monoclinic ordered Cd$_{0.6}$Hg$_{0.4}$Se$_{0.4}$Te$_{0.6}$ [Cm], (001)-plane biaxial strain: +0.8%; DFT-r2SCAN; a: 7.914 Å; lattice parameter b: 4.569 Å; cell length c: 18.52 Å; calculated density: 6.409 g/cc; mean nearest-neighbour distance: 2.750 Å; shortest Cd–neighbor distance in the first coordination shell: 2.657 Å
tetragonal HfAuAg intermetallic [I4mm]; DFT-PBEsol; a: 3.510 Å; cell length c: 8.726 Å; calculated density: 14.93 g/cc; mean nearest-neighbour distance: 2.856 Å
WC-type ZrSe [P-6m2]; DFT-PBEsol; a: 3.533 Å; cell length c: 3.601 Å; calculated density: 7.261 g/cc; mean nearest-neighbour distance: 2.721 Å
monoclinic Ag$_2$ZnSiSe$_2$Te$_2$ [C2], [100] axis strained uniaxially by -1%; DFT-r2SCAN; a: 13.79 Å; lattice parameter b: 5.857 Å; cell length c: 5.797 Å; calculated density: 5.594 g/cc; mean nearest-neighbour distance: 2.473 Å; shortest Ag–neighbor distance in the first coordination shell: 2.643 Å
orthorhombic Fe$_3$Ni intermetallic [Immm]; DFT-PBEsol; a: 2.884 Å; lattice parameter b: 3.921 Å; cell length c: 7.825 Å; calculated density: 8.491 g/cc; mean nearest-neighbour distance: 2.415 Å; shortest Fe–neighbor distance in the first coordination shell: 2.409 Å
trigonal copper aluminum fluoride CuAlF$_6$ [P$\bar{3}$]; DFT-PBEsol (remark: doubtful); a: 4.894 Å; cell length c: 12.88 Å; calculated density: 3.813 g/cc; mean nearest-neighbour distance: 1.848 Å; shortest Cu–neighbor distance in the first coordination shell: 1.890 Å; maximum first-shell Cu–neighbour separation r$_{max}$: 1.908 Å
tetragonal vanadium rhodium silicide V$_5$RhSi$_2$ [P$\bar{4}$m2]; DFT-r2SCAN; a: 4.647 Å; cell length c: 4.735 Å; calculated density: 6.719 g/cc; mean nearest-neighbour distance: 2.393 Å
tetragonal Hf$_2$Sn intermetallic [I4/mmm]; DFT-r2SCAN; a: 3.663 Å; cell length c: 9.688 Å; calculated density: 12.15 g/cc; mean nearest-neighbour distance: 3.039 Å; shortest Sn–neighbor distance in the first coordination shell: 3.039 Å; maximum first-shell Sn–neighbour separation r$_{max}$: 3.663 Å
hexagonal uranium palladium antimonide UPdSb [P6$_3$/mmc]; DFT-PBEsol (remark: doubtful: this method may have relaxed the cell to another structure than the given one); a: 4.938 Å; cell length c: 5.651 Å; calculated density: 12.97 g/cc; mean nearest-neighbour distance: 2.825 Å
triclinic NbI$_5$ (niobium(V) iodide) [P$\bar{1}$], under 4 GPa; r2SCAN+D3(BJ); a: 6.648 Å; lattice parameter b: 7.235 Å; cell length c: 9.853 Å; calculated density: 6.131 g/cc; mean nearest-neighbour distance: 2.688 Å; shortest Nb–neighbor distance in the first coordination shell: 2.622 Å [experimental value: NbI5 (P-1): a = 7.591, b = 10.322, c = 6.977 Å (X-ray diffraction, on the paper's own axes); NbI5 (phase not stated) at ambient pressure: density = 5.11 g/cm³]
trigonal CoNi$_2$Cu$_2$ intermetallic [P$\bar{3}$m1]; DFT-PBEsol; a: 2.474 Å; cell length c: 10.18 Å; calculated density: 9.333 g/cc; mean nearest-neighbour distance: 2.453 Å
hexagonal WTe$_2$ (tungsten(IV) telluride) [P$\bar{6}$m2]; rev-vdW-DF2; a: 3.541 Å; cell length c: 28.71 Å; calculated density: 9.353 g/cc; mean nearest-neighbour distance: 2.737 Å [experimental value: WTe2 (Pmn21): density = 9.43 g/cm³]